Ti$_3$CN$_2$ (No. 164), neutral titanium-site vacancy ($\mathrm{V_{Ti}}$) (next to 6 N), 24-atom cell, chemical potentials of the pure elements | LDA (remark: doubtful: it includes the strain energy of another functional's geometry) | E$_{form}$ 4.99 eV
zircon-type HfSiO$_4$, (110) face, thickness t = 9.4 Å | LDA | ionization potential 8.13 eV
Mg$_3$SSe$_2$ (No. 156), (11$\bar{2}$0) face, thickness t = 4.1 Å | PBE0@PBE | EA 2.65 eV
TaWMo (No. 42), (010) face, thickness t = 11.5 Å | PBE | nearest-neighbor distance averaged over all atoms 2.733 Å | separation of the film's two opposite outermost atomic planes 9.272 Å | closest atom–atom distance 2.692 Å
3R-WS2 (R3m), sheet, 3 layers | HSE06@PBE (remark: doubtful) | ionization potential 5.41 eV [observed: WS2 (R3m): ionisation energy 5.74 eV (film, 1 layer)]
LuAgV$_4$O$_{12}$ (No. 2), neutral oxygen-site vacancy ($\mathrm{v_{O}}$) (site 6 of 6), supercell size: 36 atoms | PBEsol (remark: doubtful) | maximum local spin moment 0.977 μ_B
antifluorite K$_2$Te, (111) face, thickness t = 19.0 Å | rSCAN (remark: doubtful: it includes the strain energy of another functional's geometry) | surface energy γ 0.16 J/m^2
CaGe (Cmcm), (001) surface, 7.9 Å film | LDA | electronic density of states near the Fermi level (within about 0.2 eV) 0.471 states/eV per atom
hexagonal close-packed Ni, (0001) face, thickness t = 4.0 Å | r2SCAN (remark: doubtful: the cells may be in different spin or electronic states, so their differences needn't come from the stated change) | magnetic moment 0.72 μ_B/atom
YAl$_7$N$_8$ (No. 65), carbon at the nitrogen position ($\mathrm{C_{N}}$) (site 2 of 3), 12.5% C doping | PBEsol | cell parameter a 5.916 Å | cell parameter along the b axis 8.404 Å | cell length c 5.985 Å | average of the 6 shortest interatomic distances from the doping site 2.138 Å | lattice volume change on a per-atom basis 1.853 %
ZrWC$_2$, (11$\bar{2}$0)-oriented slab, ~9 Å thick, indexed on the ordered crystal's axes | PBEsol | electronic density of states near the Fermi level (within about 0.2 eV) 0.539 states/eV per atom
H-LaBO3 (P21/m), (010) surface, 7.7 Å film | PBE | ionization potential 6.25 eV
CoFe, (010)-oriented slab, t$_{film}$ ≈ 10 Å, surface ∥ parent {110}_cubic, outermost Fe → Ru | PW91 | electronic density of states near the Fermi level (within about 0.2 eV) 1.217 states/eV per atom | electron spin polarization in an energy window around E$_F$ -36.79 % | maximum local spin moment 2.593 μ_B
α-quartz GeO2 (P3221), (0001) surface, 5.8 Å film | SevenNet-0 (machine-learned potential) | surface energy γ 1.55 J/m^2
WS3 (P4/ncc), sheet, 2 layers | rev-vdW-DF2 | EA 4.94 eV
NbReSi (No. 189) | r²SCAN+rVV10 | electronic density of states near the Fermi level (within about 0.4 eV) 0.544 states/eV per atom
GdYGe2 (Amm2), (010) surface, 4.3 Å film | PBEsol (remark: doubtful) | electronic density of states near the Fermi level (within about 0.2 eV) 0.813 states/eV per atom | electron spin polarization in an energy window around E$_F$ -16.43 %
corundum-type Ga$_2$O$_3$, (0001) face, thickness t = 4.5 Å | PET-MAD-S 1.6 (machine-learned potential) | surface energy γ 1.27 J/m^2
LiCl (Immm), neutral Cl vacancy, under +1.5% of biaxial strain in the (110) plane, 54-atom cell | PBE | total magnetic moment per cell 1 μ_B | maximum local spin moment 0.014 μ_B
In$_2$PN (No. 115) | AM05 | atomic volume 20.5 Å3/atom
Ba$_2$LaCu$_2$TlO$_7$ (No. 25), neutral oxygen-site vacancy ($\mathrm{V_{O}}$) (site 1 of 4), 26-atom cell, chemical potentials of the pure elements | r2SCAN (remark: doubtful: it includes the strain energy of another functional's geometry) | E$_{form}$ 3.13 eV
TiPBr (P3m1) | PET-OMat-S+D3(BJ) (machine-learned potential) | ΔH$_f$ -0.90 eV/atom
TiFe (No. 221), (110) face, thickness t = 8.2 Å | MACE-MPA-0 (machine-learned potential) | surface energy γ 2.42 J/m^2
beta-Si3N4 (P63/m), neutral Si vacancy, 42-atom cell, Si-rich | PBE (remark: doubtful: it includes the strain energy of another functional's geometry) | E$_{form}$ 11.41 eV
InGa$_2$Sn$_3$ (No. 119) | PET-OMAD-S (machine-learned potential) | ΔH$_f$ 0.05 eV/atom
marcasite-type FeSe$_2$ (No. 58), (100) face, thickness t = 16.5 Å | LDA | E$_{vac}$ − E$_F$ 4.94 eV
VSe (No. 194), (11$\bar{2}$0) face, thickness t = 7.3 Å | WC (remark: not the ground state) | magnetic moment 1.04 μ_B/atom
Co$_3$Ge$_2$ (No. 187), tin at the germanium position ($\mathrm{Sn_{Ge}}$) (8-fold site), 1/12 substitution | PBE | electronic density of states near the Fermi level (within about 0.4 eV) 1.069 states/eV per atom | electron spin polarization in an energy window around E$_F$ -43.61 % | total magnetic moment per cell 13.24 μ_B | maximum local spin moment 0.958 μ_B
Mo3Se2S4, sheet | PBE | nearest-neighbor distance averaged over all atoms 2.440 Å | vertical height h between the lowest and highest atoms 3.456 Å | cell parameter a 5.586 Å | avg. distance from Se to its 3 NNs 2.547 Å | avg. distance from S to its 3 NNs 2.410 Å
TaN (No. 194), (10$\bar{1}$0) face, thickness t = 7.5 Å | PBEsol | nearest-neighbor distance averaged over all atoms 2.158 Å | separation of the film's two opposite outermost atomic planes 6.249 Å | closest atom–atom distance 2.107 Å
RuCu$_2$Al$_6$ (No. 164) | RPBE | electronic density of states near the Fermi level (within about 0.2 eV) 0.390 states/eV per atom
EuGe2-type CaSi2 (P-3m1) | PBE | electronic density of states near the Fermi level (within about 0.2 eV) 0.161 states/eV per atom | Fermi velocity averaged over the Fermi surface 6.424 10⁵ m/s